[PBEsol] MgCd3Zn2Te6 [No. 8]: hole effective mass mh* harmonically averaged over directions = 0.227 m₀
[LDA] L12 Fe3Ga, -0.75% axial strain in the [111] direction: net magnetic moment μ = 1.61 μB per atom
[LDA] Mn2B2Ge [No. 65]: N(E) within ~0.2 eV of EF = 0.781 states/eV per atom, DOS spin polarization near EF = 18.92 %, maximum site-projected spin moment = 0.456 μ_B
[MACE-MPA-0 (machine-learned potential)] IrGa2Al6 [No. 189]: E_form = -0.27 eV per atom
[HSE06] cubic antiperovskite Ca3GeO [Pm-3m], at 1 GPa: atomic volume = 20.7 Å³ per atom [experimental value: Ca3GeO (Pm-3m) at ambient pressure: volume = 21.14 Å³/atom (diffraction)]
[SevenNet-0+D3(BJ) (machine-learned potential)] Sr3Al3Ge2TaO14 [No. 150]: min. optical phonon freq. at Γ (imag. as negative) = 70.04 cm^-1
[SCAN] HfPdFeGa [No. 216] (remark: not the ground state): net magnetic moment μ = 0.30 μB per atom
[LDA (VWN)] Ag2F3 [No. 123] (remark: doubtful: it includes the strain energy of another functional's geometry): total energy with respect to the R-3c structure = 80.45 meV per atom
[HSE06] MoS2 [No. 205], at 2 GPa: calculated band gap Eg = 0.00 eV
[r2SCAN] Mn7Ru [No. 139] (remark: not the ground state; doubtful): R at 589 nm = 66.79 %, RI at 589 nm = 3.492, extinction coefficient at 589 nm = 4.678, RI at 193 nm = 0.786, extinction coefficient at 193 nm = 2.455
[PBEsol] Cs3In3As2 [No. 166] (remark: doubtful: the average over energy may be far from the value at the Fermi level itself, and can even change the other way): N(E) within ~0.2 eV of EF = 1.122 states/eV per atom
[r²SCAN+D3(BJ)] α-NaSbS2, initial space group P-1 (remark: doubtful: it includes the strain energy of another functional's geometry): total energy with respect to the C2/m structure = -22.83 meV per atom
[PET-OMat-S (machine-learned potential)] ordered Li0.5Na0.5BiSe2 [No. 10]: E_form = -0.71 eV per atom
[PBEsol] NbRu5Al4 [No. 123] (remark: without LO-TO splitting): top zone-centre optical mode = 356 cm^-1
[r²SCAN+rVV10] PtTaF6 [No. 12], ε_biax = -2.4% in the (100) plane: atomic volume = 14.3 Å³ per atom
[r2SCAN] Ba4AsTe2I [No. 139], in the unit cell of Ba4SbTe2I: bulk modulus B0 = 24 GPa